Q: What does HLE16 give for 3R-tungsten(IV) sulfide?
A: The calculated lowest direct bandgap is 1.703 eV.
When WS2 (R3m) is measured, the smallest direct gap is 2.06 eV (3R, 77 K, A exciton transition energy, exciton binding not added).

Task: estimate the HSE06 result for In₂Ga₂AsSb₃ (#8) (at 3 GPa).
Answer: calculated lowest direct bandgap 0.722 eV

Q: What does DD-r²SCANH give for MgCdSTe (#160)?
A: The calculated lowest direct bandgap is 2.050 eV.

Task: estimate the r²SCAN50 result for RbTaSCl₄ (#5) (+2% biaxial strain in the (010) plane).
Answer: calculated lowest direct bandgap 6.381 eV

Task: estimate the MGGAC result for rhombohedral barium metatitanate (-2.4% uniaxial strain along [1-100]).
Answer: calculated lowest direct bandgap 3.178 eV
Measurements on unstrained BaTiO3 (P4mm) find a smallest direct gap of 3.05 eV (298 K, optical absorption).

Task: estimate the B1WC result for ordered Si₀.₅Ge₀.₅ (#166) (-1.5% biaxial strain in the (0001) plane).
Answer: calculated lowest direct bandgap 1.450 eV

Q: What does HSE06 give for SrPH (#160)?
A: The calculated lowest direct bandgap is 2.557 eV.

Q: What does GFN1-xTB (tight binding) give for 1T-platinum disulphide (+1.5% biaxial strain in the (10-10) plane) (remark: doubtful: the gap is so narrow that the bands may be crossed or inverted)?
A: The calculated lowest direct bandgap is 0.653 eV.

Q: What does optB88-vdW give for ordered Mg₀.₅Zn₀.₅O (#129)?
A: The calculated lowest direct bandgap is 2.881 eV.
In experiments on Mg0.5Zn0.5O (alloy, P63mc), the band gap is 4.5 eV (film).

Task: estimate the HSE06 result for Pb2SbI (R-3m).
Answer: calculated lowest direct bandgap 0.246 eV

Q: What does rVV10 give for 4H-stannic sulfide?
A: The calculated lowest direct bandgap is 1.197 eV.
In experiments on SnS2 (CdI2 type, P-3m1), the smallest direct gap is 2.88 eV (single crystal, forbidden direct transitions, optical absorption).

Q: What does HSE06 give for Ga₅Al₂As₄Sb₃ (#160)?
A: The calculated lowest direct bandgap is 0.238 eV.

Task: estimate the HSE06 result for AlBN₂ (#8).
Answer: calculated lowest direct bandgap 4.834 eV

Task: estimate the HSE06 result for SrP (#187) (on the lattice of CaP).
Answer: calculated lowest direct bandgap 1.702 eV

Q: What does HISS give for Sc₂GaAl₂N₅ (#160)?
A: The calculated lowest direct bandgap is 3.345 eV.

Q: What does evGW@r²SCAN give for ordered Sn₀.₂₅Si₀.₇₅ (#156) (-2% uniaxial strain along [0001])?
A: The calculated lowest direct bandgap is 0.718 eV.